Computed values

Crystal & Symmetry & System & Functional & Remark & E$_{f}$ [eV atom⁻¹] & observed \\
\hline
TiW$_{2}$NbSi$_{4}$ & Pmm2 & - & PET-MAD-S 1.6 (machine-learned potential) & - & -0.19 & - \\
MnZn$_{5}$O$_{6}$ & Cm & - & PBE & not the ground state & -1.40 & - \\
IrNiGeSi & P4mm & - & LDA & doubtful: it includes the strain energy of another functional's geometry & -0.38 & - \\
La$_{5}$Bi$_{3}$ & P6$_{3}$/mcm & - & PBEsol & - & -0.86 & - \\
HfGe2TiO8 & Cmmm & - & SevenNet-l3i5 (machine-learned potential) & - & -2.41 & - \\
ordered Hf$_{0.2}$Zr$_{0.4}$Ti$_{0.4}$N & Immm & - & PET-OMat-S (machine-learned potential) & - & -1.77 & - \\
MgHgZnS3 & P3m1 & - & PBEsol & - & -0.77 & - \\
Zn2AsI & P3m1 & - & PBE+D3(BJ) & - & -0.30 & - \\
ordered Zr$_{0.5}$Ti$_{0.5}$O$_{2}$ & P2$_{1}$/m & - & SevenNet-l3i5 (machine-learned potential) & - & -3.13 & ZrTiO4 (Pbcn): formation enthalpy = -2024.1 kJ/mol, or -3.4964 eV/atom (298 K) \\
Sr$_{2}$PbNbO$_{6}$ & Fm$\bar{3}$m & - & rSCAN & doubtful: it includes the strain energy of another functional's geometry & -2.56 & - \\
Ag3Sb & Pmm2 & - & PET-OMAD-S (machine-learned potential) & - & 0.08 & formation enthalpy = -0.5199 kJ/mol, or -0.001347 eV/atom (powder, EMF) \\
Al2B2As3P & P-6m2 & - & LDA & - & 0.38 & - \\
Nb$_{3}$V$_{2}$N$_{5}$ & C2/m & - & PBE & not the ground state & -0.95 & - \\
TiPtS4 & P2/m & - & PET-OMat-S (machine-learned potential) & doubtful: it includes the strain energy of another functional's geometry & -0.74 & - \\
InB5N3As3 & Cm & - & PET-OMAD-S (machine-learned potential) & - & -0.19 & - \\
AgCrS2 & R3m & spins ferromagnetic & AM05 & doubtful: it includes the strain energy of another functional's geometry & -0.39 & - \\
HfSi$_{3}$O$_{8}$ & C222 & - & PBEsol & - & -2.84 & - \\
Co2HgCd & Fm-3m & - & PBE & not the ground state & 0.50 & - \\
PbZn$_{2}$SeTe$_{2}$ & Cm & - & SCAN & doubtful: it includes the strain energy of another functional's geometry & -0.40 & - \\
Ti$_{7}$Ag$_{3}$Al$_{4}$ & P4mm & - & PBEsol & doubtful: it includes the strain energy of another functional's geometry & -0.22 & - \\
ordered PbS$_{0.5}$Se$_{0.5}$ & R$\bar{3}$m & - & PBEsol & - & -0.54 & - \\
TiReS$_{2}$Se$_{2}$ & Pm & - & PBE+D3(BJ) & - & -0.72 & - \\
ordered InAs$_{0.25}$Sb$_{0.75}$ & P3m1 & - & rSCAN & doubtful: it includes the strain energy of another functional's geometry & -0.24 & - \\
Ta$_{5}$WN$_{6}$ & P$\bar{3}$1m & - & PBE & - & -0.82 & - \\